Simulation summary

LiBF4 (space group Cmcm) by LAK => electron band mass 0.69 m_0
cubic HfO$_2$ (space group Fm$\bar{3}$m, cubic) by HSE06@PBE => calculated min. direct gap 5.577 eV; vs lab value: HfO2 (monoclinic, P21/c): smallest direct gap 5.61 eV (powder, 300 K, diffuse reflectance)
W$_3$Ge$_2$Si$_4$ (space group I4/mmm, tetragonal), ε$_{biax}$ = +0.75% in the (001) plane by PET-OMAD-S (machine-learned potential) => mean atomic volume 14 Å^3/atom
Si$_3$CGe$_2$ (space group P3m1, trigonal) by PBEsol => a 3.641 Å, c lattice constant 9.117 Å, density ρ 3.832 g cm⁻³, average nearest-neighbour interatomic distance 2.152 Å, minimum distance from C to its nearest neighbors 1.904 Å, distance from carbon to the furthest atom in its first coordination sphere 1.904 Å
wurtzite InSb, ε$_{biax}$ = +1% in the (11$\bar{2}$0) plane by PBE => ε$_{zz}$ (z normal to the (11$\bar{2}$0) plane) -0.688 %
LiVO$_2$ (space group I4$_1$/amd, tetragonal), [110] axis strained uniaxially by +1.2% by PBE => strain averaged over the two transverse directions -0.337 %
MgZn$_2$O$_3$ (space group Cmc2$_1$, orthorhombic), [010] axis strained uniaxially by -0.8% by HSE06@PBE => calculated band gap 3.1 eV; vs lab value: MgZn2O3 (alloy, P63mc): band gap 3.99 eV (film, optical transmission)
CaZnGe$_2$O$_6$ (space group P4/mmm, tetragonal) by PBEsol (remark: doubtful) => hole effective mass m$_h$* harmonically averaged over directions 1.092 m_0
Pb$_7$S$_4$Se$_3$ (space group R$\bar{3}$m, rhombohedral), [11$\bar{2}$0] axis strained uniaxially by -1% by AM05 => calculated band gap 0.1 eV
Ta2W3N5 (space group Cm), +3% biaxial strain in the (010) plane by r2SCAN (remark: doubtful) => total energy per atom referenced to zero strain 44.52 meV atom⁻¹
TiSi2 (space group Fm-3m) by MS2 => calculated band gap 0.0 eV; vs lab value: TiSi2 (Fddd): band gap 0 eV (a metal, no gap)
MnS$_2$ (space group Pa$\bar{3}$, cubic) by rev-vdW-DF2 => magnetic moment 0.3 μB/atom
ScAl$_4$BN$_6$ (space group P3m1, trigonal), at 3 GPa by PBEsol => calculated band gap 2.4 eV
CsGeI$_2$Br (space group P4/mmm, tetragonal) by PBEsol => mean atomic volume 38 Å^3/atom
B2 MgAu (space group Pm-3m) by PET-MAD-S 1.6 (machine-learned potential) => mean atomic volume 18 Å^3/atom; vs lab value: volume 17.48 Å³/atom (diffraction)
ordered Cd$_{0.5}$Zn$_{0.5}$Cl$_2$, sheet, +1.2% in-plane biaxial strain by MACE-MPA-0 (machine-learned potential) (remark: without LO-TO splitting) => top zone-centre optical mode 228 cm-1
AgCuAl (space group Imm2, orthorhombic), [001] axis strained uniaxially by +2% by PBE => density of electronic states g(E) within roughly 0.2 eV on either side of the Fermi level 0.238 states/eV per atom, mean Fermi speed 10.92 10⁵ m/s, total energy per atom referenced to zero strain 0.510 meV atom⁻¹, uniaxial stress σ (positive in tension) 0.819 GPa
Ni$_3$Au$_2$CuSn$_6$ (space group P$\bar{3}$m1, trigonal) by revPBE => density of electronic states g(E) within roughly 0.4 eV on either side of the Fermi level 0.475 states/eV per atom
ordered Zr$_2$Ga$_{0.5}$Al$_{0.5}$C (space group P$\bar{6}$m2, hexagonal) by SevenNet-0 (machine-learned potential) => arithmetic mean of the Voigt and Reuss shear moduli 43.51 GPa, Young's modulus E in the Hill approximation 116.4 GPa, c$_{11}$ 168.9 GPa, c$_{12}$ 79.89 GPa, c$_{13}$ 99.74 GPa, c$_{33}$ 185.0 GPa
TaNbCN (space group R3m, rhombohedral) by PBEsol => density of electronic states g(E) within roughly 0.2 eV on either side of the Fermi level 0.307 states/eV per atom, mean Fermi speed 7.739 10⁵ m/s
Sn$_2$VSe$_3$Te$_3$ (space group P3m1, trigonal) by PBE+D3(BJ) => mean atomic volume 26 Å^3/atom
Cu3Au-type Pt$_3$In by SCAN => calculated band gap 0.0 eV; vs lab value: band gap 0 eV (Cu3Au type, a metal, no gap)
GeSi$_2$N$_4$ (space group Pm, monoclinic), [010] axis strained uniaxially by +0.5% by PBE => mean atomic volume 11 Å^3/atom
Li$_4$Mg (space group C2/m, monoclinic), ε$_{biax}$ = -3% in the (001) plane by PBEsol => a 13.54 Å, lattice parameter b 4.783 Å, c lattice constant 3.043 Å, density ρ 0.892 g cm⁻³, average nearest-neighbour interatomic distance 2.812 Å, minimum distance from Li to its nearest neighbors 2.728 Å
orthorhombic Ca$_3$Mn$_2$O$_7$ (space group Cmc2$_1$, orthorhombic), [001] axis strained uniaxially by +3% by PET-OMat-S (machine-learned potential) => mean atomic volume 12 Å^3/atom; vs lab value: unstrained Ca3Mn2O7 (Cmc21): volume 11.10 Å³/atom (298 K, diffraction)
zinc-blende BeO, ε$_{biax}$ = -1.6% in the (111) plane by Tersoff (force field) => total energy per atom referenced to zero strain 6.677 meV atom⁻¹, average in-plane normal stress (+ tensile, − compressive) -9.264 GPa
PdSi (space group P213) by SevenNet-0 (machine-learned potential) => E$_{form}$ -0.5 eV per atom; vs lab value: PdSi (Pnma): formation enthalpy -57.8 kJ/mol, or -0.3 eV/atom
blue gold (AuIn$_2$) by PET-MAD-S 1.6 (machine-learned potential) => mean atomic volume 24 Å^3/atom; vs lab value: volume 22.91 Å³/atom (diffraction)
ordered Hf$_{0.5}$Zr$_{0.25}$Ti$_{0.25}$N (space group P2/m, monoclinic), ε$_{biax}$ = +1% in the (100) plane by SCAN => density of electronic states g(E) within roughly 0.2 eV on either side of the Fermi level 0.346 states/eV per atom
Sc2YN3 (space group P-3m1) by PBE (remark: doubtful) => arithmetic mean of the Voigt and Reuss shear moduli 135.6 GPa, Young's modulus E in the Hill approximation 325.5 GPa, c$_{11}$ 361.8 GPa, c$_{12}$ 93.17 GPa, c$_{13}$ 84.94 GPa, c$_{33}$ 379.4 GPa
3R-MoS$_2$ (space group R3m, rhombohedral) by MACE-MPA-0+D3(BJ) (machine-learned potential) (remark: without LO-TO splitting) => top zone-centre optical mode 488 cm-1; vs lab value: MoS2 (P63/mmc): highest zone-centre phonon 470 cm⁻¹ (300 K, infrared reflectivity)
ordered In$_{0.5}$Al$_{0.5}$YN$_2$ (space group P$\bar{4}$m2, tetragonal) by r2SCAN => c$_{33}$ 112.2 GPa, c$_{44}$ 51.21 GPa, VRH Poisson's ratio 0.340, polycrystalline longitudinal elastic wave velocity v$_l$ 5.989 km/s, aggregate shear-wave velocity V$_S$ 2.949 km/s, θ$_D$^el 400.4 K